Formula, Symmetry, Case, Theory, Remark, Result, experiment
trigonal Sc₂InN₃, No. 164, +0.5% axial strain in the [0001] direction, r²SCAN, without LO-TO splitting, highest zone-center phonon frequency 630 cm-1, -
orthorhombic Cs₂Na₂TiTe₄, No. 21, -, r²SCAN, without LO-TO splitting, highest zone-center phonon frequency 287 cm-1, -
monoclinic BaSrMgB₂S₆, No. 8, (100) plane strained biaxially by -2%, r²SCANh, -, calculated band gap 2.5 eV, -
rhombohedral Sn₅ZnS₃Se₃, No. 146, -, HSE06, -, calculated band gap 0.4 eV, -
tetragonal RhCu₂In, No. 123, -, TM, -, density of states within about 0.2 eV of the Fermi level 0.257 states/eV per atom; mean Fermi velocity 6.514 10⁵ m/s, -
Ca2OS, R-3m, -, MS1, -, formation energy -2.5 eV/atom, -
trigonal CsLiZnF₆, No. 149, +1.5% [112̄0]/[11̄00] shear strain, PBEsol, -, lowest optical phonon at the zone centre (negative if imaginary) 60.76 cm⁻¹, -
trigonal WTaN₂, No. 156, using the WMoN₂ cell parameters, HISS+SOC, -, density of states within about 0.2 eV of the Fermi level 0.500 states/eV per atom; mean Fermi velocity 3.262 10⁵ m/s, -
InGaSc2N4, R3m, -, r²SCAN, without LO-TO splitting, highest zone-center phonon frequency 694 cm-1, -
cubic Ti₃Te, No. 223, -, r²SCAN, without LO-TO splitting, highest zone-center phonon frequency 303 cm-1, -
Rb3LaCl6, C2/m, -, SevenNet-0 (machine-learned potential), without LO-TO splitting, highest zone-center phonon frequency 231 cm-1, -
hexagonal ScRh₃B₂, No. 191, -, r²SCAN, -, lattice constant a 5.344 Å; lattice constant c 3.044 Å; density 8.277 g/cm³; mean distance to the nearest neighbour 2.313 Å; shortest distance from Rh to its first shell of neighbours 2.167 Å; longest distance from Rh to its first shell of neighbours 2.167 Å, -
cubic MgYCuGa, No. 216, -, PBEsol, -, volume 19 Å³/atom, -
Ba2CaSe3, P-3m1, -, PBEsol, without LO-TO splitting, highest zone-center phonon frequency 213 cm-1, -
orthorhombic ScWB₂, No. 38, -, r²SCAN, -, phonon-limited resistivity at 300 K 16 μΩ cm, -
tetragonal Na₂Mg₂AsBi, No. 99, -, PBEsol, -, shear modulus (Hill average) 17.33 GPa; Young's modulus (Hill average) 43.56 GPa; elastic constant C11 67.56 GPa; elastic constant C12 6.72 GPa; elastic constant C13 16.36 GPa, -
CsPbTlCl6, P312, +1% biaxial strain in the (11-20) plane, PBEsol, -, mean electronic relative permittivity 3.048; long-wavelength refractive index (mean over directions) 1.746, -
monoclinic ScNbO₄, No. 15, -, RS-DDH, -, calculated band gap 5.2 eV, "ScNbO4 (monoclinic wolframite-type, P2/c): band gap = 4.8 eV (powder, UV-vis diffuse reflectance)"
orthorhombic IrPt₂Cu, No. 47, -, r²SCAN, -, calculated band gap 0.0 eV, -
monoclinic AgP₂, No. 14, (100) plane strained biaxially by -1%, r²SCAN, -, calculated smallest direct gap 0.844 eV, -
monoclinic MgZn₃W₄O₁₆, No. 3, -, PET-OMAD-S+D3(BJ) (machine-learned potential), -, shear modulus (Hill average) 59.11 GPa; Young's modulus (Hill average) 157.7 GPa; Poisson's ratio (Hill average) 0.334; longitudinal speed of sound in a polycrystal 5.517 km/s; transverse speed of sound in a polycrystal 2.754 km/s; elastic Debye temperature 416.7 K, -
orthorhombic Al₂NP, No. 31, -, AM05, doubtful: it includes the strain energy of another functional's geometry, formation energy -0.8 eV/atom, -
Hf4Mn, I4/m, -, r²SCAN, -, formation energy 0.0 eV/atom, -
tetragonal Y₃Si₂N₃O₄, No. 119, -, r²SCAN, -, volume 10 Å³/atom, -